DFT results

Q: What does r²SCAN+D3(BJ) give for SnSSe (space group No. 49)?
A: The average volume per atom is 31.1 Å^3/atom.

Q: What does PBEsol give for Ti3Au4 (space group No. 139)?
A: The average volume per atom is 16.4 Å^3/atom.

Task: estimate the PET-OMAD-S (machine-learned potential) result for BaYLiSe3 (space group No. 11).
Answer: average volume per atom 26.9 Å^3/atom

Task: estimate the PET-OMAD-S (machine-learned potential) result for NaLi3Be4Sb4 (space group No. 107).
Answer: average volume per atom 18.5 Å^3/atom

Q: What does HSE03 give for AgZnIn (space group No. 156)?
A: The average volume per atom is 19.7 Å^3/atom.

Q: What does HSE06+D3 give for VTeI (space group No. 11)?
A: The average volume per atom is 29.1 Å^3/atom.

Q: What does SevenNet-l3i5 (machine-learned potential) give for spinel MgGa2O4 (space group Fd-3m)?
A: The average volume per atom is 10.8 Å^3/atom.

Task: estimate the SevenNet-0 (machine-learned potential) result for Na4UO5 (space group No. 87).
Answer: average volume per atom 13.8 Å^3/atom

Q: What does r2SCAN give for Ca2V2O7 (space group C2/m)?
A: The average volume per atom is 14.7 Å^3/atom.

Q: What does r2SCAN give for CrW5B8 (space group No. 5) (remark: doubtful)?
A: The average volume per atom is 9.5 Å^3/atom.

Task: estimate the GFN1-xTB (tight binding) result for Ga6As3P2Sb (space group Cm).
Answer: average volume per atom 25.4 Å^3/atom

Q: What does SevenNet-0 (machine-learned potential) give for SrCa2Al (space group No. 123)?
A: The average volume per atom is 37.0 Å^3/atom.

Task: estimate the r2SCAN result for In6PSb5 (space group C2/m).
Answer: average volume per atom 27.0 Å^3/atom

Q: What does MACE-MPA-0 (machine-learned potential) give for Cd2As2O7 (space group No. 2)?
A: The average volume per atom is 14.5 Å^3/atom.
As measured, Cd2As2O7 (C2/m) has a volume of 13.55 Å³/atom (293 K, diffraction).

Q: What does OFR2 give for ordered CdS0.75Se0.25 (space group No. 8)?
A: The average volume per atom is 25.7 Å^3/atom.

Task: estimate the r2SCAN result for RhCu5 (space group No. 155).
Answer: average volume per atom 12.0 Å^3/atom